V₆PbBa₂O₁₈ (C222) | DFT (PBEsol) | Debye temperature from elastic constants: 297.5 K
BeNa₂GeSeS₃ (P1) | r2SCAN meta-GGA | harmonic mean of the directional hole effective masses: 0.637 m0 | ω_max(Γ) of the simulation cell: 534.1 cm⁻¹ | Na₂BeGeSe₄–Na₂BeGeS₄ mixing energy (I4̄ endmembers as reference): 1.301 meV per atom
Ag₅Zn₃Y₂Ba₂ (P1) | SG4 (remark: doubtful: it relaxed to a cell whose proportions differ from the given one's by over 8%) | E_f: -0.2 eV per atom
Heusler SnCuRh₂ | DFT (PBEsol) | volume per atom: 14 Å³ per atom; vs experiment: volume = 14.51 Å³/atom (diffraction)
Ga₂InPd₂Sc (P3̄m1) | PET-OMat-S (machine-learned potential) (remark: without LO-TO splitting) | top zone-centre optical mode: 222 cm⁻¹
VSeTe (P3m1) | r2SCAN+rVV10 (remark: without LO-TO splitting) | top zone-centre optical mode: 286 cm⁻¹
InScN₂ (Pmmn) | r2SCAN meta-GGA | longest Sc–neighbour distance in the first coordination sphere: 2.300 Å
Al₃Ru₄Ta (Pmmm) | SCAN | E_f: -0.8 eV per atom
NaCuS (P-6m2) | DFT (PBEsol) | volume per atom: 18 Å³ per atom
B2 RuTi (Pm3̄m), +2.25% shear strain between [001] and [110] | r2SCAN meta-GGA | DOS near EF (about ±0.2 eV): 0.224 states/eV per atom | mean magnitude of the group velocity on the Fermi surface: 7.472 10⁵ m/s | energy relative to the unstrained structure: 2.151 meV per atom | shear stress σs: 2.055 GPa
ScZnAsSe (R3m) | PET-OMat-S (machine-learned potential) | B0: 51 GPa
Al2AsSb (R3m), +2% uniaxial strain along [0001] | PBEsol on HSE06 bands + spin-orbit coupling | isotropic average of the electron mobility at T = 300 K: 3156 cm²/(V s) | electron mobility parallel to the applied stress at 300 K: 2906 cm²/(V s) | electron mobility μe at 300 K averaged over directions normal to the stress axis: 3281 cm²/(V s) | isotropically averaged hole mobility (T = 300 K): 621.0 cm²/(V s) | μh along the stress axis at 300 K: 118.5 cm²/(V s) | 300 K mobility of holes averaged over directions perpendicular to the stress: 872.2 cm²/(V s)
AlBN2 (Pmn21) | DFT (PBEsol) (remark: without LO-TO splitting) | top zone-centre optical mode: 994 cm⁻¹
6H-CdI₂ (P3m1) | r2SCAN+D3(BJ) | lowest ω_opt(Γ) (< 0 if imaginary): 13.30 cm⁻¹
CsI₂ (C2/m) | DFT-LDA | lowest ω_opt(Γ) (< 0 if imaginary): 16.69 cm⁻¹
Cs2ZnSi (Cmcm) | DFT (PBEsol) | Debye temperature from elastic constants: 104.0 K